Computed values

Within MACE-MPA-0 (machine-learned potential), rhombohedral Zr3NbC2N2 (#166) is found to have a volume of 12 Å³ per atom. Within r²SCAN+D3(BJ)+SOC, trigonal magnesium diiodide (#156) is found to have a volume of 34 Å³ per atom. Experiment gives MgI2 (P-3m1) a volume of 34.18 Å³/atom (150 K, diffraction).